According to mBJ, FeSi-type RuGe has a computed minimum direct energy gap of 0.286 eV. In experiments on it, the band gap is 0.15 eV (B20 cubic, ceramic, electrical resistivity).
At the DFT-HSE06 level, a free-standing 2D crystal of Cd2PI (at the lattice parameters of Cd2AsI) shows a computed minimum direct energy gap of 1.321 eV.
At the HSE06@PBE level, WSeTe in P-6m2 ((0001) biaxial strain, ε = +0.5%) shows a computed minimum direct energy gap of 0.998 eV.
At the GLLB-SC level, antifluorite magnesium germanide in Fm-3m (pressure: 1 GPa) shows a computed minimum direct energy gap of 1.775 eV. As measured, Mg2Ge (Fm-3m) at ambient pressure has a smallest direct gap of 1.64 eV.
At the HSE06@PBE level, α-germanium telluride ((0001) biaxial strain, ε = +2.25%) shows a computed minimum direct energy gap of 1.034 eV.
At the HSE03 level, SiWO5 in I4mm shows a computed minimum direct energy gap of 2.811 eV.
At the DFT-r2SCAN level, Sc5AlN6 in C2/m (uniaxially strained by +2.25% along [100], zero transverse strain) shows a computed minimum direct energy gap of 1.037 eV.
At the DFT-PBE level, Al2AsSb in R3m (uniaxial [11-20] strain of +1%) shows a computed minimum direct energy gap of 0.296 eV.
At the GW (G0W0@PBE) level, ScInN2 in P3m1 ((0001) biaxial strain, ε = -1%) shows a computed minimum direct energy gap of 2.152 eV.
According to PBE0@PBE, InGaTe2 in P-6m2 has a computed minimum direct energy gap of 1.470 eV.
According to DFT-HSE06, tetragonal barium titanate has a computed minimum direct energy gap of 3.738 eV. Measurements on BaTiO3 (P4mm) find a smallest direct gap of 3.05 eV (tetragonal, single crystal, 298 K, from k^2 extrapolation, optical absorption edge).
According to HSE06@PBE, tungsten triselenide in P4/mbm ((001) biaxial strain, ε = +0.75%) has a computed minimum direct energy gap of 1.213 eV.
According to PBE0@PBE, zinc silicon nitride in R3m has a computed minimum direct energy gap of 2.748 eV.
At the DFT-PBE level, SiGe in P3m1 (pressure: 4 GPa) shows a computed minimum direct energy gap of 0.572 eV.
At the DFT-PBE level, PbBiO2Cl in Cmcm (under +2.25% shear between [010] and [001]) shows a computed minimum direct energy gap of 2.146 eV. Experiment gives PbBiO2Cl (Cmcm) an optical gap of 2.45 eV (at an unstated temperature, by diffuse reflectance, on a powder).
According to DFT-PBE, ScTaO4 in Cmmm has a computed minimum direct energy gap of 2.558 eV.
At the DFT (LDA) level, zinc-blende GaP in F-43m shows a computed minimum direct energy gap of 2.021 eV. Measurements on it find a smallest direct gap of 2.88 eV (0 K).
At the DFT (LDA) level, KLaZr2O6 in Amm2 (pressure: 4 GPa) shows a computed minimum direct energy gap of 3.391 eV.
According to DFT-HSE06, Sc2LaAlO6 in R3 has a computed minimum direct energy gap of 5.924 eV.
At the HSE06@PBE level, Sn3ZnO4 in Pmm2 ((001) biaxial strain, ε = -1.5%) shows a computed minimum direct energy gap of 2.179 eV.
At the GW (G0W0@PBE) level, SrPbTi2O6 in Pmm2 shows a computed minimum direct energy gap of 3.936 eV.
At the HSE06@PBE level, Ga3AlN4 in P-43m (+3% (110) biaxial strain, out-of-plane dimension fixed) shows a computed minimum direct energy gap of 3.208 eV. In experiments on Ga3AlN4 (alloy, P63mc), the band gap is 3.95 eV (film, 106 nm, 300 K, spectroscopic ellipsometry).
According to GW (G0W0@PBE), Sn3GeO8 in Cmmm has a computed minimum direct energy gap of 1.754 eV.
According to PBE0@PBE, GaAlN2 in P3m1 has a computed minimum direct energy gap of 4.554 eV.